[DFT (r2SCAN)] TiZr₂HfO₈ [Pm], (001) in-plane biaxial strain of +1% (remark: without LO-TO splitting): top zone-centre optical mode = 966 cm^-1
[r2SCAN+D3(BJ)] tetradymite-type Sb2SeTe2 [R-3m] (remark: without LO-TO splitting): top zone-centre optical mode = 185 cm^-1 [expt.: highest zone-centre phonon 168 cm⁻¹ (rhombohedral tetradymite-type, 300 K, polarised micro-Raman)]
[DFT (r2SCAN)] ordered Si₂.₅Ge₀.₅C₂ [I4̄] (remark: without LO-TO splitting): top zone-centre optical mode = 775 cm^-1
[DFT-LDA] PdKRbBr₄ [Pmmm], under an applied pressure of 6 GPa (remark: without LO-TO splitting): top zone-centre optical mode = 282 cm^-1